According to rVV10, monoclinic C8H20AsLiO4 (space group No. 15) (under an applied pressure of 9 GPa) has a calculated band gap of 0.00 eV.
According to HSE, Cu4CdHgSn2Se4Te4 (space group Amm2) (on the lattice of Cu4ZnHgSn2Se4Te4) has a calculated band gap of 0.34 eV.
At the HSE level, orthorhombic SnPb2TeO4Br2 (space group No. 38) (-1.2% equibiaxial strain in (100)) shows a calculated band gap of 2.22 eV.
At the HSE level, LiNiC2O6 (space group R-3) (remark: doubtful: the run may have ended in a false, metastable or unconverged electronic or spin state) shows a calculated band gap of 0.00 eV.
According to PBEsol+DMFT, fcc Ni (uniaxial strain ∥ [111]: -1.5%) has a calculated band gap of 0.00 eV. Experiment gives unstrained Ni (Fm-3m) a band gap of 0 eV (a metal, no gap).
At the HSE06+D3 level, C9H6CrO3 (space group P21/m) (at 1 GPa) shows a calculated band gap of 4.28 eV.
According to r2SCANh+SOC, Sc3Ga2Al2N7 (space group R3m) (on the lattice of Sc3In2Al2N7) has a calculated band gap of 1.83 eV.
According to WC, B1 YN (-0.5% equibiaxial strain in (111)) (remark: doubtful: the gap is so narrow that the bands may be crossed or inverted) has a calculated band gap of 0.07 eV. In experiments on unstrained YN (Fm-3m), the band gap is 1.5 eV.